We ran r²SCAN on tetragonal rubidium potassium manganese fluoride RbK2Mn2F7 in I4/mmm, #139 (ε_biax = +1.5% in the (001) plane) (remark: not the ground state) and found that its average volume per atom is 16.2 Å³ per atom.
When AlPSe3 in R-3 is calculated with r2SCAN+rVV10, the average volume per atom is 22.4 Å³ per atom.
When spinel Co3S4 (ε_biax = +0.5% in the (001) plane) is calculated with MACE-MPA-0 (machine-learned potential), the average volume per atom is 14.4 Å³ per atom. Experiment gives unstrained Co3S4 (Fd-3m) a volume of 14.91 Å³/atom (diffraction).
We ran GGA-PBEsol on orthorhombic intermetallic Ni2CuIn in Amm2, #38 and found that its average volume per atom is 12.8 Å³ per atom.
We ran r²SCAN on rhombohedral barium mercury selenide BaHgSe2 in R-3m, #166 and found that its average volume per atom is 44.1 Å³ per atom. In experiments on BaHgSe2 (Pmc21), the volume is 30.76 Å³/atom (153 K, diffraction).
When tetragonal iron silicide Fe2Si5 in P4/mmm, #123 is calculated with GGA-PBE, the average volume per atom is 13.2 Å³ per atom.
We ran optB88-vdW on rhombohedral Zn2Si2C3 in R3m, #160 and found that its average volume per atom is 11.5 Å³ per atom.
When B2NSb in P-3m1 is calculated with rVV10, the average volume per atom is 13.3 Å³ per atom.
We ran Stillinger-Weber (force field) on trigonal ordered Hg0.5Zn0.5Se in P3m1, #156 and found that its average volume per atom is 25.3 Å³ per atom.
We ran rev-vdW-DF2 on tetragonal niobium chromium nitride NbCrN in P4/nmm, #129 (ε_biax = -1% in the (001) plane) and found that its average volume per atom is 11.1 Å³ per atom. Experiment gives unstrained NbCrN (P4/nmm) a volume of 11.36 Å³/atom (diffraction).
When monoclinic cesium vanadium oxide Cs4V2O5 in C2/c, #15 is calculated with PBE+U, the average volume per atom is 24.2 Å³ per atom.
When trigonal Cd2HgS2Se in P3m1, #156 is calculated with SevenNet-0+D3(BJ) (machine-learned potential), the average volume per atom is 26.7 Å³ per atom.
When WMoCo6 in P-6m2 is calculated with GGA-PBEsol, the average volume per atom is 11.2 Å³ per atom.
We ran GGA-PBEsol on tetragonal lanthanum zinc niobium oxide La2ZnNbO6 in P4/mmm, #123 and found that its average volume per atom is 12.6 Å³ per atom.
When orthorhombic intermetallic MnCoNi2 in Pmmm, #47 (-3.6% [100] uniaxial strain) is calculated with GGA-PBEsol, the average volume per atom is 10.4 Å³ per atom.
We ran GGA-PBE on trigonal ordered MgS0.5Te0.5 in P3m1, #156 (ε_biax = +1.2% in the (11-20) plane) and found that its average volume per atom is 28.7 Å³ per atom.
We ran GFN1-xTB (tight binding) on monoclinic indium gallium aluminum phosphide InGa4AlP6 in Cm, #8 and found that its average volume per atom is 22.7 Å³ per atom.
We ran GGA-PBEsol on hexagonal rubidium nickel chloride RbNiCl3 in P63/mmc, #194 (ε_biax = -1% in the (0001) plane) and found that its average volume per atom is 23.4 Å³ per atom. As measured, unstrained RbNiCl3 (P63/mmc) has a volume of 24.74 Å³/atom (diffraction).
When trigonal intermetallic CoAgCu in P3m1, #156 is calculated with EAM (force field), the average volume per atom is 13.7 Å³ per atom.
When hexagonal ordered SnSe0.5Te0.5 in P-6m2, #187 is calculated with GGA-PBEsol, the average volume per atom is 29.0 Å³ per atom.
We ran GGA-PBE on tetragonal lead hafnium ruthenium oxide Pb2HfRuO6 in P4/mmm, #123 and found that its average volume per atom is 13.6 Å³ per atom.
When GaAlP2 in P-4m2 is calculated with GGA-PBEsol, the average volume per atom is 20.3 Å³ per atom.
When tetragonal B2TaNbO8 in I-4m2, #119 (+2% [110] uniaxial strain) is calculated with LDA, the average volume per atom is 8.7 Å³ per atom.
When alpha-Fe2O3 in R-3c, #167 (ferromagnetic) is calculated with GGA-PBEsol (remark: doubtful), the average volume per atom is 8.5 Å³ per atom. As measured, Fe2O3 (R-3c) has a volume of 10.06 Å³/atom (diffraction).